Crystal	Space group	System	experiment	Theory	Remark	Result
ilmenite AgSbO3	-	-	-	TASK	-	electron effective mass m* 0.30 m_e
Bi1 Cs1 Li1 Tl1	R3m	-	-	r2SCAN	-	harmonic mean of the directional hole effective masses 0.386 m_e
wurtzite CdSe	P6_3mc	-1.2% uniaxial strain along [1-100]	unstrained CdSe (P63mc): volume = 28.05 Å³/atom (diffraction)	MACE-MPA-0+D3(BJ) (machine-learned potential)	-	volume per atom 28.9 Å³/atom
Ag3 Co3 Ru2	Pmm2	-	-	r2SCAN	-	total magnetic moment per atom 1.15 Bohr magnetons per atom
BaTiO3	Amm2	-	volume = 12.85 Å³/atom (diffraction)	PET-OMat-S (machine-learned potential)	-	volume per atom 13.6 Å³/atom
NiAs-type PdTe	-	+2.25% shear strain between [1-100] and [0001]	-	TASK	-	DOS within ~0.2 eV of EF 0.482 states/eV per atom; mean magnitude of the group velocity on the Fermi surface 6.127 10⁵ m/s
orthorhombic SiSe2	-	+3% biaxial strain in the (001) plane	-	rev-vdW-DF2	-	theoretical smallest direct gap 1.741 eV
In6GaAs6Sb	R3m	+3.6% biaxial strain in the (0001) plane	-	BEEF-vdW	-	volume per atom 32.0 Å³/atom
ZrTaFe3Co	R3m	-	-	PET-OMat-S (machine-learned potential)	-	GH 64.14 GPa; Young's modulus (Voigt–Reuss–Hill average) 165.3 GPa; single-crystal elastic constant C11 223.8 GPa; single-crystal elastic constant C12 78.45 GPa; single-crystal elastic constant C13 83.91 GPa; single-crystal elastic constant C33 233.1 GPa
AlB2-type HfB2	P6/mmm	+2% uniaxial strain along [1-100]	-	r2SCAN	-	mean lateral strain ε_lat -0.301 %
O2 Se2 Sr2 Zr1	I4/mmm	-	-	CAM-B3LYP	-	theoretical E_gap 5.61 eV
Mn1 Ni4 Pt1 Ru2	P4/mmm	on the lattice of MnCo2PtNi4	-	PBEsol+SOC	-	total magnetic moment per atom 0.20 Bohr magnetons per atom
Cu4 Ge1 Si1 Zr3	P-6	-	-	PET-OMAD-S (machine-learned potential)	-	frequency of the lowest Γ-point optical mode (negative values denote imaginary frequencies) 106.5 cm^-1
CsRb3Gd4S8	R-3m	on the lattice of CsRb3Gd4Se8	-	r2SCAN	-	GH 19.78 GPa; Young's modulus (Voigt–Reuss–Hill average) 47.30 GPa; single-crystal elastic constant C11 63.30 GPa; single-crystal elastic constant C12 13.09 GPa; single-crystal elastic constant C13 7.39 GPa; single-crystal elastic constant C33 52.30 GPa
Al1 Ca2 Co1 O6	C2/m	on the lattice of Ca2IrAlO6	-	HSEsol	doubtful: the run may have ended in a false, metastable or unconverged electronic or spin state	theoretical E_gap 0.00 eV
MnBiNO	P4/nmm	at 12 GPa	-	HSE06	-	maximum local spin moment 3.288 Bohr magnetons
Al1 Na1 S4 Si1	I-4	-	-	PET-OMAD-S (machine-learned potential)	-	frequency of the lowest Γ-point optical mode (negative values denote imaginary frequencies) 74.75 cm^-1
Ag3 Cu3 P2 S8	P1	-	Ag1.5Cu1.5PS4 (alloy, Pmn21): band gap = 2.37 eV (diffuse reflectance)	B1WC	-	theoretical E_gap 2.33 eV
GaSe	P63/mmc	-	-	HSE06	doubtful: it includes the strain energy of another functional's geometry	ΔE relative to I4/mmm 103.1 meV/atom
Fe8Co3Pt2Ni3	Amm2	-	-	PBEsol	-	total magnetic moment per atom 1.76 Bohr magnetons per atom
SrMnPb	P4/nmm	on the lattice of SrMnGe	-	HSE06	-	theoretical E_gap 0.00 eV
RuRh2Al3	P4/mmm	on the lattice of RuRh2Ga3	-	optPBE-vdW	-	DOS within ~0.2 eV of EF 0.304 states/eV per atom
Ag1 Hg1 Rb1 Se2	I-4m2	-	-	PBEsol	without LO-TO splitting	highest phonon wavenumber at q = 0 (without LO–TO splitting) 152 cm^-1
Co1 Ga1 Ge1	P4/nmm	+2.4% biaxial strain in the (001) plane, other dimensions held	-	MACE-MPA-0 (machine-learned potential)	-	strain energy 11.81 meV/atom; average of the two in-plane principal stresses (tension taken as positive) 5.106 GPa
Cd3 Hg2 S5	Imm2	-	-	r2SCAN	-	electron effective mass m* 0.09 m_e
Ce1 F1 O1	P6_3/mmc	-	-	r2SCAN	-	formation enthalpy -3.61 eV atom⁻¹
NaCl-type LuBi	-	-	-	PBEsol	-	volume per atom 28.8 Å³/atom
Al5 Mn2 Sc1	I4/mmm	+1.6% biaxial strain in the (001) plane, other dimensions held	-	PBEsol	-	total magnetic moment per atom 0.00 Bohr magnetons per atom
UCdO4	Cmmm	+0.8% uniaxial strain along [001]	-	PBEsol	without LO-TO splitting	highest phonon wavenumber at q = 0 (without LO–TO splitting) 706 cm^-1
Na2 Se4 Sn1 Zn1	I-42m	at 1 GPa	-	PBEsol	-	volume per atom 22.7 Å³/atom
Co1 Pt3	Cmmm	-	-	r2SCAN	without LO-TO splitting	highest phonon wavenumber at q = 0 (without LO–TO splitting) 213 cm^-1
Cu4Zn3	Immm	at 5 GPa	-	PBEsol	-	volume per atom 11.8 Å³/atom